DFT results

PET-MAD-S 1.6 (machine-learned potential) run on lonsdaleite germanium, P = 3 GPa (remark: without LO-TO splitting) finished: highest phonon wavenumber at q = 0 (without LO–TO splitting) = 306 cm⁻¹; vs measured: Ge (4-layer polytype, P63/mmc) at ambient pressure: highest zone-centre phonon = 299 cm⁻¹ (powder, Raman)
PET-OMAD-S (machine-learned potential) run on Hf3Ti3C4 (P3m1) (remark: without LO-TO splitting) finished: highest phonon wavenumber at q = 0 (without LO–TO splitting) = 639 cm⁻¹